Simulation summary

| formula | space group | lab value | functional | remark | formation energy [eV atom⁻¹] |
|---|---|---|---|---|---|
| ε-Ti$_{2}$N | - | formation enthalpy = -397.4 kJ/mol (handbook value quoted as experimental) | DFT-PBEsol | - | -1.63 |
| Ga3PSb2 | C2221 | - | DFT-PBE | - | -0.21 |
| Ga2AlPAs2 | Imm2 | - | PET-OMat-S+D3(BJ) (machine-learned potential) | - | -0.37 |
| Sc3InO6 | Pc | - | SevenNet-0+D3(BJ) (machine-learned potential) | - | -3.13 |
| FeNi$_{3}$B$_{4}$ | Cm, #8 | - | DFT-r2SCAN | doubtful: it includes the strain energy of another functional's geometry | -0.24 |
| Bi$_{2}$Se$_{3}$ | R-3m, #166 | formation enthalpy = -139.6 kJ/mol, or -0.2894 eV/atom (powder, 298 K, EMF of concentration cells) | DFT-PBEsol | - | 0.01 |
| In$_{3}$Al$_{3}$As$_{2}$Sb$_{4}$ | Cm, #8 | - | SevenNet-0 (machine-learned potential) | - | -0.19 |
| CsAu$_{3}$PCl | P3m1, #156 | - | DFT-PBE | - | -0.42 |
| Ba$_{3}$Ti$_{2}$PbO$_{9}$ | Cmmm, #65 | - | DFT (LDA) | doubtful: it includes the strain energy of another functional's geometry | -2.97 |
| CaPbHf$_{2}$O$_{6}$ | P4/mmm, #123 | - | SevenNet-l3i5 (machine-learned potential) | - | -2.90 |
| TiS | R-3m | TiS (P63/mmc): formation enthalpy = -65 kcal/mol (298 K) | MACE-MPA-0 (machine-learned potential) | doubtful: it relaxed to a cell whose proportions differ from the given one's by over 8% | -1.37 |
| Mg$_{4}$CdZnO$_{6}$ | P-3m1, #164 | - | DFT (LDA) | doubtful: it includes the strain energy of another functional's geometry | -2.33 |